Simulation summary

Experiment gives unstrained Ni3Mn (Cu3Au type (L1_2), Pm-3m) a saturation moment per atom of 1.02 μB. Within DFT (PBEsol), L12 Ni3Mn (space group Pm-3m) (+1% biaxial strain in the (111) plane, other dimensions held) is found to have a total magnetic moment per atom of 1.15 Bohr magnetons per atom.
Within LDA (VWN), Ru3Si (space group #225) is found to have a total magnetic moment per atom of 0.33 Bohr magnetons per atom.
Within DFT (PBEsol), Ni5PtFeMn (space group #123) is found to have a total magnetic moment per atom of 1.22 Bohr magnetons per atom.
NiAs-type chromium antimonide (space group #194) (under uniaxial strain of -1% in the [11-20] direction) was studied in DFT-LDA, where its total magnetic moment per atom equals 1.39 Bohr magnetons per atom.
A 2D sheet of CrPSe4 (in-plane εxx = εyy = +6%) was studied in DFT (PBE), where its total magnetic moment per atom equals 0.50 Bohr magnetons per atom.
Within DFT (PBEsol), Mn3PtNi2Sb3 (space group P3m1) (-1% biaxial strain in the (0001) plane) is found to have a total magnetic moment per atom of 1.33 Bohr magnetons per atom.
Within DFT (PBE), FeMnLa2O6 (space group #148) (remark: not the ground state) is found to have a total magnetic moment per atom of 0.10 Bohr magnetons per atom.
Within PW91, PtRuCs4F12 (space group #164) is found to have a total magnetic moment per atom of 0.11 Bohr magnetons per atom.
Ni2PtFe9 (space group #123) (pressure: 10 GPa) was studied in DFT (PBEsol), where its total magnetic moment per atom equals 1.29 Bohr magnetons per atom.
PdCo3 (space group #12) (-0.75% equibiaxial strain in (001)) was studied in DFT (PBEsol), where its total magnetic moment per atom equals 1.36 Bohr magnetons per atom.
RbKRhF6 (space group F-43m) was studied in DFT (PBE), where its total magnetic moment per atom equals 0.11 Bohr magnetons per atom.
Within PBE+D3(BJ), VWS2Se2 (space group #156) is found to have a total magnetic moment per atom of 0.13 Bohr magnetons per atom.
Within r2SCAN meta-GGA, CoAuIn5Sn (space group P4mm) (at 1.5 GPa) is found to have a total magnetic moment per atom of 0.10 Bohr magnetons per atom.
TiNbO4 (space group I-4m2) (+2.4% biaxial strain in the (001) plane, other dimensions held) was studied in DFT (PBEsol), where its total magnetic moment per atom equals 0.10 Bohr magnetons per atom.
Within DFT (PBE), VZrHf2 (space group #44) (+1% equibiaxial strain in (001)) is found to have a total magnetic moment per atom of 0.53 Bohr magnetons per atom.
Mn2Nb3Si (space group #227) was studied in DFT (PBE), where its total magnetic moment per atom equals 0.11 Bohr magnetons per atom.
Within WC, LaCrGe2 (space group Cmcm) (+1.12% shear strain between [100] and [001]) is found to have a total magnetic moment per atom of 0.86 Bohr magnetons per atom.
MnHfSr2O6 (space group #123) (starting from the P4/mmm structure) was studied in AM05 (remark: not the ground state), where its total magnetic moment per atom equals 0.30 Bohr magnetons per atom.
Within DFT (PBEsol), GaVLi2O4 (space group #10) (lattice parameters set to Li2VAlO4 values) is found to have a total magnetic moment per atom of 0.25 Bohr magnetons per atom.
Within DFT (PBEsol), CoMnSrAs2 (space group #119) (+1.6% biaxial strain parallel to (001), zero out-of-plane strain) (remark: doubtful) is found to have a total magnetic moment per atom of 0.23 Bohr magnetons per atom.
LiFeHf2O6 (space group Pmm2) (at 8 GPa) was studied in LAK, where its total magnetic moment per atom equals 0.50 Bohr magnetons per atom.
NiBrI (space group #160) (+3% biaxial strain parallel to (0001), zero out-of-plane strain) was studied in DFT (PBE), where its total magnetic moment per atom equals 0.00 Bohr magnetons per atom.
Within PBE+U, V3ZrO8 (space group #12) is found to have a total magnetic moment per atom of 0.25 Bohr magnetons per atom.
Within PBE+U, Co3K4O5 (space group #2) is found to have a total magnetic moment per atom of 0.00 Bohr magnetons per atom.
Within r2SCAN meta-GGA, TiNiNa2O4 (space group #10) (+1.5% equibiaxial strain in (100)) is found to have a total magnetic moment per atom of 0.25 Bohr magnetons per atom.
In experiments on Fe0.3333Co0.3333Ni0.3333 (alloy, Fm-3m), the saturation moment per atom is 1.7 μB (5 K, SQUID magnetometry). Within DFT (PBEsol), NiCoFe (space group #44) is found to have a total magnetic moment per atom of 1.59 Bohr magnetons per atom.
Within rVV10, MnCoNiSi (space group F-43m) is found to have a total magnetic moment per atom of 1.14 Bohr magnetons per atom.
Bi3Mn4As (space group #187) was studied in vdW-DF-cx, where its total magnetic moment per atom equals 1.71 Bohr magnetons per atom.
When unstrained Mn2Sb (P4/nmm) is measured, the saturation moment per atom is 0.553 μB (polycrystal, SQUID magnetometry). Cu2Sb-type dimanganese antimonide (-0.8% equibiaxial strain in (001)) was studied in DFT-LDA, where its total magnetic moment per atom equals 0.00 Bohr magnetons per atom.
InRuLa2O6 (space group #225) was studied in DFT-LDA, where its total magnetic moment per atom equals 0.06 Bohr magnetons per atom.
Mn3CdTe4 (space group #164) (pressure: 1.5 GPa) was studied in DFT (PBEsol), where its total magnetic moment per atom equals 0.61 Bohr magnetons per atom.
Within LDA+U, layered Li2MnO3 (space group C2/m) (at 12 GPa) is found to have a total magnetic moment per atom of 0.00 Bohr magnetons per atom.